DFT results

Q: What does PBE0-1/3 give for CaGeF6 in Fm-3m?
A: The calculated minimum direct band gap is 10.58 eV.

Task: estimate the LC-ωPBE result for MgBeZn2S4 in P3m1.
Answer: calculated minimum direct band gap 9.020 eV

Q: What does DSH give for tin diiodide (SnI2) in R-3m (fixed PbI2 cell)?
A: The calculated minimum direct band gap is 2.797 eV.
As measured, SnI2 (layered 2H-PbI2 type (1T) monolayer, P-3m1) has a band gap of 2.94 eV (monolayer, film, scanning tunnelling spectroscopy).

Task: estimate the HSE result for Pb2Sn2S3Se in R3m.
Answer: calculated minimum direct band gap 0.248 eV